CsCdP3O9 (Pnma): calculated and measured properties

Volume. Calculations give 16.42 Å³/atom with r2SCAN. Experiment gives 16.21 Å³/atom (diffraction).